First-principles data

[optB88-vdW] Co2MnGe (#225): total magnetic moment per atom = 1.25 μB/atom; vs expt.: saturation moment per atom = 1.278 μB (saturation magnetisation)
[DFT-PBE] plattnerite (lead dioxide): volume per atom = 14.8 A^3/atom; vs expt.: volume = 13.88 Å³/atom (diffraction)
[DFT-HSE06] Ba3Bi2TeO9 (P-3c1): volume per atom = 16.4 A^3/atom; vs expt.: volume = 16.41 Å³/atom (diffraction)
[DFT-r2SCAN] K4Ge(P2S6)2 (#15): volume per atom = 26.8 A^3/atom; vs expt.: volume = 25.91 Å³/atom (293 K, diffraction)
[PBE0] CeMoO4Cl (Pc): a = 9.590 Å, length of lattice vector b = 5.869 Å, c-axis lattice parameter = 7.897 Å, angle between the a and c axes = 90.06 °
[DFT-PBEsol] scheelite-type lead tungstate (#88) (remark: of the electrons alone, at long wavelengths): refractive index (RI) = 2.25, birefringence magnitude = 0.0713; vs expt.: refractive index = 2.36 (scheelite, single crystal, at 420 nm, higher of two principal indices), size of the birefringence = 0.08 (stolzite, at 589 nm)
[revTPSS] tiemannite (mercury selenide): TO phonon frequency at Γ = 111 cm^-1; vs expt.: zone-centre TO phonon = 130 cm⁻¹ (zinc blende, 298 K, resonance Raman scattering)
[DFT-PBE] BiPS4 (Ibca): volume per atom = 25.4 A^3/atom; vs expt.: volume = 24.13 Å³/atom (diffraction)
[DFT-PBE] Ta2NiS5 (Cmcm): a = 3.425 Å, length of lattice vector b = 13.614 Å, c-axis lattice parameter = 15.192 Å; vs expt.: a = 3.415, b = 12.146, c = 15.097 Å (orthorhombic, earlier experimental structure determination, on the paper's own axes)
[r²SCAN+D4] cubic magnesium germanide: compressional wave velocity v_p = 6.29 km/s, v_T = 4.01 km/s, Debye temperature θ_D = 473 K; vs expt.: Debye temperature = 363 K
[RPBE] C15 LaPt2 (Fd-3m): formation energy = -1.06 eV atom⁻¹
[BEEF-vdW] C40 TaSi2 (P6422): a = 4.795 Å, c-axis lattice parameter = 6.591 Å; vs expt.: a = 4.773, c = 6.552 Å (CrSi2 type)